{"formula": "YOs2B2", "sg": "Fddd", "xc": "r2SCAN meta-GGA", "atomic volume [Å³/atom]": 14.6}
{"formula": "SrPbSiO5", "sg": "C2/c", "xc": "r2SCAN meta-GGA", "atomic volume [Å³/atom]": 13.7}
{"formula": "Hf4AgHg", "sg": "P4/mmm", "xc": "r2SCAN+rVV10", "atomic volume [Å³/atom]": 20.7}
{"formula": "NiSi (nickel monosilicide)", "sg": "Pmmn", "xc": "r2SCAN meta-GGA", "atomic volume [Å³/atom]": 11.3, "measured": "NiSi (Pnma): volume 12.15 Å³/atom (diffraction)"}
{"formula": "BaFeO2", "sg": "P42/mmc", "xc": "r2SCAN+U", "atomic volume [Å³/atom]": 15.9}
{"formula": "PdGaF7", "sg": "P-1", "xc": "r2SCAN+rVV10", "atomic volume [Å³/atom]": 11.6}
{"formula": "HfCuSb2", "sg": "I-42d", "xc": "HSE06+D3", "atomic volume [Å³/atom]": 20.6}
{"formula": "Li6SrCa3P2N8", "sg": "P-3m1", "xc": "r2SCAN meta-GGA", "atomic volume [Å³/atom]": 11.2}
{"formula": "Ag3S2O7", "sg": "P-1", "xc": "r2SCAN meta-GGA", "atomic volume [Å³/atom]": 14.3}
{"formula": "Mg2Ta5C6", "sg": "R-3m", "xc": "r2SCAN meta-GGA", "atomic volume [Å³/atom]": 12.1}
{"formula": "Sc2ZrGa", "sg": "P-3m1", "xc": "r2SCAN meta-GGA", "atomic volume [Å³/atom]": 21.1}
{"formula": "RbHf4N5", "sg": "P6_3mc", "xc": "r2SCAN meta-GGA", "atomic volume [Å³/atom]": 13.3}
{"formula": "AcTh2Ru3", "sg": "Pmmn", "xc": "r2SCAN meta-GGA", "atomic volume [Å³/atom]": 23.3}
{"formula": "brannerite-type magnesium metavanadate", "xc": "r2SCAN+U", "atomic volume [Å³/atom]": 11.2, "measured": "volume 11.28 Å³/atom (diffraction)"}
{"formula": "CsHf2N3", "sg": "Cmc2_1", "xc": "r2SCAN meta-GGA", "atomic volume [Å³/atom]": 18.2}
{"formula": "PdF4 (palladium tetrafluoride)", "sg": "Fdd2", "xc": "r2SCAN+rVV10", "atomic volume [Å³/atom]": 12.0, "measured": "volume 12.57 Å³/atom (diffraction)"}
{"formula": "AlSb", "sg": "F-43m", "xc": "r2SCAN meta-GGA", "atomic volume [Å³/atom]": 29.5, "measured": "volume 28.86 Å³/atom (diffraction)"}
{"formula": "ZnTlGaSb2", "sg": "P4bm", "case": "no spin", "xc": "r2SCAN+rVV10", "atomic volume [Å³/atom]": 26.2}
{"formula": "ScZrRu4Al4", "sg": "Cmmm", "xc": "r2SCAN meta-GGA", "atomic volume [Å³/atom]": 15.0}
{"formula": "BaAl4", "sg": "I4/mmm", "xc": "r2SCAN meta-GGA", "atomic volume [Å³/atom]": 23.6}
{"formula": "Rh2ZnB2", "sg": "I4/mmm", "xc": "revTPSS", "atomic volume [Å³/atom]": 10.7}
{"formula": "W3Ni4Pt2", "sg": "P2_1/m", "xc": "r2SCAN meta-GGA", "atomic volume [Å³/atom]": 13.2}
{"formula": "Mg6SbPN2", "sg": "Fm-3m", "xc": "r2SCAN meta-GGA", "atomic volume [Å³/atom]": 15.4}
{"formula": "HfPd4PtPb2", "sg": "I4/mmm", "xc": "r2SCAN meta-GGA", "atomic volume [Å³/atom]": 20.3}
{"formula": "CsC7Bi3", "sg": "P-6", "xc": "r2SCAN+rVV10", "atomic volume [Å³/atom]": 23.3}
{"formula": "monoclinic thallium gallium sulfide", "xc": "r2SCAN+rVV10", "atomic volume [Å³/atom]": 24.6}
{"formula": "Zr5ZnSn3", "sg": "Cmcm", "xc": "r2SCAN meta-GGA", "atomic volume [Å³/atom]": 21.7}
{"formula": "Ac2ScAlO6", "sg": "R-3", "xc": "r2SCAN meta-GGA", "atomic volume [Å³/atom]": 12.6}
{"formula": "RbSnP", "sg": "P63mc", "xc": "r2SCAN meta-GGA", "atomic volume [Å³/atom]": 31.6}
{"formula": "Li11Mg2Ga5Al6O24", "sg": "P1", "xc": "r2SCAN meta-GGA", "atomic volume [Å³/atom]": 10.5}
{"formula": "KGaGe", "sg": "P4/nmm", "xc": "r2SCAN+rVV10", "atomic volume [Å³/atom]": 25.1}
{"formula": "K2MgBeP2", "sg": "Ibam", "xc": "r2SCAN meta-GGA", "atomic volume [Å³/atom]": 22.2}